Computed values

rhombohedral La₂LuScO₆ (R3)
functional: HSE
theoretical bandgap: 6.00 eV

Na2WO4 (Fd-3m)
functional: G₀W₀@r2SCAN
G0W0-corrected r2SCAN minimum direct band gap: 7.87 eV
smallest vertical gap minus band gap by single-shot GW on r2SCAN orbitals: 0.00 eV

tetragonal MgPdAuIn (100) (P4/nmm)
functional: learned potential, on a structure that it relaxed and DFT didn't
ΔE_ads of C* (MLFF energy, MLFF-optimised geometry): 3.89 eV
MLIP adsorption energy of CH₃ (MLIP-relaxed structure): 1.12 eV
ΔE_C* − ΔE_CH₃* (ML potential, structure optimized with the same potential): 2.77 eV

monoclinic Ca₂(H₂PO₄)(PO₄) (C2)
functional: r²SCAN
theoretical bandgap: 6.42 eV

ZrO2: monoclinic ZrO2 with 1 Nb added, and 2 O and 1 Zr removed, in charge state +2, structure 09d497
functional: our DFT code (PBEsol)
E_rel (start = 0): -0.56 eV

orthorhombic CaAu₂ (121) (Imma)
functional: GGA-PBE
E_vac − EF: 3.63 eV

monoclinic BiAuW₂O₈ (C2/c)
functional: r²SCAN
mass per unit volume: 8.88 g cm⁻³
decomposition energy ΔEd (compound minus competing phases): 88 meV atom⁻¹
cohesive energy: 5.47 eV/atom

trigonal CsCe₂As₃ (0001) (P3̄m1), different surface termination
functional: r2SCAN+rVV10
remark: may be polar
E_surf: 0.87 J/m2

orthorhombic WOS₂ (C222₁)
functional: r2SCAN+D4
net magnetization: 0.00 μB per atom

H–Si–CH₂–Si–CH₃ surface dimer under +0.5% strain
functional: VASP (PBE, half hole)
Si 2p core-level shift of the right atom: 0.67 eV

tetragonal Pt₄Si (I4/mcm)
functional: a learned potential, on a structure that the potential relaxed and DFT didn't
MLIP-relaxed volume (no DFT relaxation): 14.88 Å³ per atom
MLFF formation energy E_form of the MLFF-optimised structure without DFT re-optimisation: -0.326 eV/atom
ML-potential decomposition energy (negative if stable, structure relaxed by the potential and not by DFT): 67 meV atom⁻¹

GaInP₂ on Si₇Ge (ε = +1%) with cation-first stacking
functional: GGA-PBEsol
absolute value of the barrier strain: 2.46 %

tetragonal KLi₃SiO₄ (I4₁/a)
functional: r²SCAN
theoretical minimum vertical gap between the valence and conduction bands: 5.98 eV

LiMgVO4 (Cmcm), start: r²SCAN
functional: G₀W₀@r2SCAN
G0W0-corrected r2SCAN minimum direct band gap: 6.15 eV
smallest vertical gap minus band gap by single-shot GW on r2SCAN orbitals: 0.19 eV
experimental value: band gap 3.43 eV (powder, UV-Vis diffuse reflectance)

Mn3ZnAl4 (P4/nmm)
functional: r²SCAN
remark: the magnetic order is undecided
maximum on-site magnetic moment: 3.12 Bohr magnetons
μ0M: 0.00 T
magnitude of the spin polarisation of the Fermi-level density of states: 0.0 %
energy advantage of parallel spin alignment over the best alternative arrangement: -24 meV per magnetic atom

MoSe₂ doped to 10^15.8 cm⁻³ with arsenic and grown at 1100 °C with the anion chemical potential a fraction 0.7 of the way from the anion-poor to the anion-rich limit
functional: VASP (PBEsol with hybrid band edges)
log₁₀(p/cm⁻³): 15.36
dopant supersaturation: -0.942 eV

ZrN electrode on 1.8-nm-thick HfO₂ and 0.7-nm-thick SiO₂ with 1 Al and 1 Y atoms in the capping plane plus 3 oxygen-plane and 4 contact-plane vacancies
functional: PBEsol interface line-up with HSE06 oxide band edges
gate effective work function: 4.65 eV

tetragonal YTh₃O₄Te₄ (P4mm), spin-unpolarized
functional: r²SCAN
mass per unit volume: 8.39 g cm⁻³
cohesive energy: 6.34 eV/atom
DOS at the Fermi level: 0.385 per eV per atom

hexagonal MoSe₂ (P6̄2c)
functional: optB86b-vdW
net magnetization: 0.00 μB per atom

trigonal Ag₂RhO₂ (P3̄m1)
functional: r²SCAN
V/N: 13.8 Å³ per atom

MoS₂–WS₂ alloy (10% WS₂) doped with Ta to 10^20.7 cm⁻³, grown at 1100 °C, anion share 0.75 and a hydrogen partial pressure of 10^−2 bar, with a post-growth anneal at 500 °C
functional: HSE06 defect energies with mass action
remark: hydrogen from H2 or its compound with the anion, whichever gives it the lower chemical potential
log₁₀(p/cm⁻³): 20.70
log10 of the solid solubility limit in atoms/cm³: 20.78
dopant supersaturation: -0.0591 eV

AlAs, doped with 10^19 cm⁻³ Cd and 10^18.7 cm⁻³ Te, grown at 900 °C with anion share 0.85
functional: VASP (PBEsol with hybrid band edges)
remark: in holes, at the solubility limit
doping limit in cm⁻³ (log10): 17.49

CaCoN (P42/mmc)
functional: r2SCAN+rVV10
maximum on-site magnetic moment: 1.39 Bohr magnetons
μ0M: 0.00 T
energy advantage of parallel spin alignment over the best alternative arrangement: -239.2 meV per magnetic atom

hexagonal Au₅Sn (101̄0) (P6̄2m)
functional: r²SCAN
E_vac − EF: 4.76 eV